Calculated properties

When zincblende SiGe(110) (film thickness: 21.8 Å, termination: H) is calculated with PBE0@PBE, the ionization potential (IP) is 5.14 eV.
We ran LDA on Si₂GeSn in P4̄m2 (ε_biaxial = +2.4%, strain plane (001)) and found that its cell parameter a is 4.144 angstrom and its c-axis length is 5.629 angstrom.
When an In-on-Ga substitution (In_Ga) in A15 GaNb₃ (1/8 substitution) is calculated with GGA-PBEsol, the mean density of states in a window of roughly ±0.4 eV centred on EF is 1.232 states/eV per atom.
We ran LDA on the (110) surface of LiSc2Pt in Fm-3m (4.6 Å film) (remark: doubtful: it includes the strain energy of another functional's geometry) and found that its surface formation energy is 1.32 J m⁻².
We ran r²SCAN on F substituting for O (site 1 of 2) in MgSb2O6 in P42/mnm (1 in 24) and found that its substitution energy E_sub is 0.35 eV.
When the (001) surface of B20 NiSi in P213 (9.0 Å film) is calculated with GGA-PBE, the surface formation energy is 0.84 J m⁻².
We ran LDA on oP10-FeB₄(010) (d_slab = 7.9 Å) (remark: doubtful) and found that its surface formation energy is 4.15 J m⁻².
We ran r²SCAN on H4SnN2F2 in C2/m (remark: doubtful) and found that its directional harmonic mean hole mass ⟨1/mh*⟩⁻¹ is 0.974 mₑ.
When Co5Ge2Si3 in C2/m is calculated with GGA-PBEsol, the total magnetic moment per atom is 0.19 Bohr magnetons per atom.
When beta-Sn-type InSb(100) (d_slab = 9.0 Å) is calculated with r²SCAN (remark: doubtful), the total DOS at the Fermi energy is 0.369 states/eV per atom.
When B substituting for C (site 2 of 2) in Si2CGe in P3m1 (12.5% B) is calculated with LDA (remark: doubtful), the mean density of states in a window of roughly ±0.4 eV centred on EF is 0.125 states/eV per atom.
When a Zn-on-Ga substitution (Zn_Ga) (site 3 of 3) in AlGa₃N₃P in Cm (Zn doping level: 16.7%) is calculated with r²SCAN, the cell parameter a is 12.52 angstrom, the b-axis length is 3.187 angstrom, the c-axis length is 5.854 angstrom, the doped-site bond distance d_avg, averaged over the 4 nearest neighbours is 2.116 angstrom and the per-atom volume change ΔV/V0 is -1.567 %.
When Ga₃InAl₂Sb₆(101̄0) in P31m (d_slab = 6.6 Å) is calculated with HSE, the electron affinity (EA) is 4.34 eV.
We ran GGA-PBEsol on the neutral Sc vacancy (V_Sc) (site 2 of 2) in InScN₂ in P2/m (relative to the pure elements, supercell of 24 atoms) and found that its E_form is 9.10 eV.
When IrLaSi₃(100) in I4mm (d_slab = 4.3 Å) is calculated with GGA-PBEsol, the surface formation energy is 1.52 J m⁻².
We ran GGA-PBE on a Na-on-Hf substitution (Na_Hf) in ZrHfN₂ in P6̄m2 (Na doping level: 25%) and found that its cell parameter a is 3.179 angstrom, its c-axis length is 5.485 angstrom, its doped-site bond distance d_avg, averaged over the 6 nearest neighbours is 2.374 angstrom and its per-atom volume change ΔV/V0 is 0.707 %.
When ZnGaInO₄(112̄0) in R3m (d_slab = 6.6 Å) is calculated with LDA, the surface formation energy is 1.29 J m⁻².
When the (010) surface of Ti2GeSi3 in P2/c (8.3 Å film) is calculated with GGA-PBE, the WF is 4.46 eV.
We ran PET-OMAD-S (machine-learned potential) on Al₂BaSi₂(010) in Pnma (d_slab = 6.4 Å) and found that its surface formation energy is 0.85 J m⁻².
We ran r²SCAN on ZrTiTe4 in P2/m and found that its calculated band-gap energy is 0.00 eV.
When a (112̄0) slab of AlGaP₂ (film thickness ~8 Å, {110}-oriented with respect to the parent cubic axes, Sb in place of the outermost P) is calculated with HSE06@PBE, the electron affinity (EA) is 3.84 eV.
We ran GGA-PBEsol on Cu₂AsBr in P3m1 and found that its mean atomic volume is 19.7 Å³ per atom.
We ran GGA-PBEsol on a C-on-N substitution (C_N) (site 4 of 8) in SiGe₅N₈ in Pm (1/16 substitution) and found that its cell parameter a is 8.003 angstrom, its b-axis length is 3.083 angstrom, its c-axis length is 8.037 angstrom, its doped-site bond distance d_avg, averaged over the 3 nearest neighbours is 1.891 angstrom and its per-atom volume change ΔV/V0 is 1.095 %.
We ran MACE-MPA-0 (machine-learned potential) on a neutral H interstitial in CdZnSSe in P3m1 (36-atom cell, from the pure elements) and found that its E_form is 0.76 eV.
When Ti₂CO in R3̄m is calculated with GGA-PBEsol, the elastic tensor component C33 is 413.7 GPa and the elastic tensor component C44 is 153.9 GPa.
We ran WC on Sb₄Se₃Te₃(010) in C2/m (d_slab = 6.2 Å) (remark: doubtful: it includes the strain energy of another functional's geometry) and found that its surface formation energy is 0.62 J m⁻².
When the (100) surface of CoCuAl in I4mm (7.2 Å film) is calculated with GGA-PBE, the mean density of states in a window of roughly ±0.2 eV centred on EF is 0.980 states/eV per atom.
When face-centered cubic Pd(111) (d_slab = 6.7 Å) is calculated with RPBE, the WF is 4.84 eV. Measurements on it find a work function of 5.55 eV ((111) face).
We ran PET-MAD-S 1.6 (machine-learned potential) on the (110) surface of theta-Al2O3 in C2/m (8.5 Å film) and found that its surface formation energy is 2.15 J m⁻². Experimentally, Al2O3 (phase not stated) has a mean surface energy of 0.9 J/m².
We ran SevenNet-0 (machine-learned potential) on TiSiC₂(112̄0) in P6₃mc (d_slab = 6.4 Å) and found that its surface formation energy is 2.34 J m⁻².
We ran GGA-PBE on an isolated sheet of MoWS₃Se in Cm (2 monolayers) (remark: doubtful) and found that its electron affinity (EA) is 4.60 eV.
When Cd₃ZnMg₂O₆ in Cm is calculated with SevenNet-0 (machine-learned potential), the mean atomic volume is 14.5 Å³ per atom.